Computed values

Crystal & Symmetry & Case & Functional & Theoretical minimum direct band gap [eV] & expt. \\
\hline
TiSi$_{3}$O$_{8}$ & C2/m & biaxial ε$_{∥}$ = +0.75%, (010) plane & DFT (LDA) & 1.602 & - \\
LaScO3 & P3m1 & at 4 GPa & GW (G0W0@PBE) & 5.681 & LaScO3 (Pnma) at ambient pressure: band gap = 6.0 eV (onset of optical conductivity) \\
K$_{2}$CaC$_{2}$O$_{6}$ & R$\bar{3}$m & - & PBE+D3 & 4.485 & - \\
arsenic(III) sulfide & R$\bar{3}$m & - & HSEsol & 1.098 & As2S3 (phase not stated): smallest direct gap = 2.9 eV (single crystal, optical absorption and reflectivity) \\
ordered ZnS$_{0.5}$Se$_{0.5}$ & P3m1 & uniaxial [11$\bar{2}$0] strain of -1.5% & HSE06@PBE & 2.336 & - \\
ZnGa2S4 & Fd-3m & - & hybrid DFT (HSE06) & 2.516 & - \\
Li6MgF8 & Fm-3m & +1% biaxial strain in the (110) plane & HSE06@PBE & 10.60 & - \\
GaAl$_{2}$As$_{3}$ & P3m1 & uniaxial [1$\bar{1}$00] strain of +0.8% & GW (G0W0@PBE) & 1.886 & - \\
vacancy-ordered double perovskite cesium tin(IV) chloride & Fm$\bar{3}$m & in the Tl$_{2}$SnCl$_{6}$ lattice & r²SCAN0 & 4.786 & unstrained Cs2SnCl6 (vacancy-ordered double perovskite, Fm-3m): band gap = 3.9 eV \\
Al8Se5S3 & P3m1 & - & HSE06@PBE & 3.103 & - \\
InBiS2 & P3m1 & - & HSEsol & 2.164 & - \\
ordered Mg$_{0.25}$Cd$_{0.25}$Zn$_{0.5}$O & Amm2 & - & PBE0@PBE & 3.046 & - \\